HfSnS4 (110) (space group Imma, no. 74), 10.4 Å film by HSE06@PBE -> calculated min. direct gap 1.888 eV
Hf2ZrS6 (space group C2/m, no. 12) by PBE+D3(BJ) -> calculated min. direct gap 0.985 eV
Sn3ZnO4 (space group Pmm2) by HSE06@PBE -> calculated min. direct gap 2.364 eV
ZrTiO4 (100) (space group Pmma, no. 51), 3.9 Å film by LDA+U -> calculated min. direct gap 3.651 eV; vs experimental value: bulk ZrTiO4 (alloy, Pbcn): band gap = 3.65 eV (diffuse reflectance at room temperature)
HfTiO4 (001) (space group P2/c, no. 13), 10.1 Å film by PBE -> calculated min. direct gap 2.196 eV
In2NP (11-20) (space group P3m1, no. 156), 7.8 Å film by HSE03 -> calculated min. direct gap 1.069 eV
Ga4AlAs5 (010) (space group Cm, no. 8), 4.0 Å film by LDA -> calculated min. direct gap 1.712 eV; vs experimental value: Al0.2Ga0.8As (alloy, F-43m): band gap = 1.76 eV (film, low temperature, -400 mV bias, photocurrent onset)
In3GaSe3S (space group Pm), sheet, 2 layers by LDA -> calculated min. direct gap 1.061 eV
clinoenstatite-type MgGeO3 (001), 10.3 Å film by LDA -> calculated min. direct gap 2.107 eV; vs experimental value: bulk MgGeO3 (Pbca): optical gap = 5.68 eV (polycrystal, 295 K, diffuse reflectance)
Na2HF (110) (space group P4/mmm, no. 123), 4.7 Å film by PBEsol+D3(BJ) -> calculated min. direct gap 4.158 eV
AlB2N3 (space group Imm2, no. 44) by HSEsol -> calculated min. direct gap 4.556 eV
YNbO4 (001) (space group P2/c, no. 13), 7.9 Å film by PBEsol -> calculated min. direct gap 3.687 eV; vs experimental value: bulk YNbO4 (C2/c): band gap = 4.1 eV
Cd3HgZnTe5 (010) (space group Cm, no. 8), 9.1 Å film by PBE -> calculated min. direct gap 1.391 eV
GaAlO3 (11-20) (space group R-3, no. 148), 7.4 Å film by HSE06@PBE -> calculated min. direct gap 3.890 eV; vs experimental value: GaAlO3 (alloy, R-3c): band gap = 6.45 eV (film, XPS energy-loss onset)
MgZnO2 (11-20) (space group P3m1, no. 156), 9.9 Å film by HSE06@PBE -> calculated min. direct gap 3.750 eV; vs experimental value: MgZnO2 (alloy, P63mc): band gap = 4.5 eV (film)
wurtzite InSb (11-20), 11.4 Å film by LDA -> calculated min. direct gap 0.810 eV; vs experimental value: bulk InSb (zincblende, F-43m): band gap = 0.18 eV (298 K)